Calculated properties

At the DFT-PBEsol level, CsNa2LaI6 (R3, #146) shows a volume of 44 Å3/atom. According to PET-OMat-S (machine-learned potential), YZn4Ag (F-43m, #216) has a volume of 18 Å3/atom. When AgAlO2 (P63/mmc) is measured, the volume is 11.09 Å³/atom (diffraction). According to LAK, silver aluminium oxide (AgAlO2) (P6_3/mmc, #194) has a volume of 11 Å3/atom. According to DFT-PBEsol, Ti2W (I4/mmm) (+3% biaxial strain in the (001) plane) has a volume of 16 Å3/atom. At the optB88-vdW level, ordered Sc0.25Ga0.5Al0.25N (P-4m2, #115) (-3% (110) biaxial strain) shows a volume of 12 Å3/atom. According to MACE-MPA-0 (machine-learned potential), Rh2CuAl (Fm-3m, #225) has a volume of 13 Å3/atom. According to DFT-PBEsol, TiPtIn (P6_3/mmc, #194) has a volume of 17 Å3/atom. Experiment gives unstrained ScAuGe (P63mc) a volume of 18.34 Å³/atom (diffraction). According to DFT (LDA), ScAuGe (F-43m) (-0.8% uniaxial strain along [111]) has a volume of 19 Å3/atom. In the lab, FeTaTe3 (P21) shows a volume of 25.28 Å³/atom (diffraction). According to HSE06+D3(BJ), FeTaTe3 (P2_1/m, #11) has a volume of 25 Å3/atom. At the DFT-HSE06 level, Rb3K2AgBiSb (R3m, #160) shows a volume of 41 Å3/atom. According to MACE-MPA-0 (machine-learned potential), ScZrTe (P4/nmm, #129) has a volume of 23 Å3/atom. At the DFT-PBEsol level, ordered GaP0.5As0.25Sb0.25 (P3m1, #156) (+2% uniaxial deformation along [1-100]) shows a volume of 23 Å3/atom.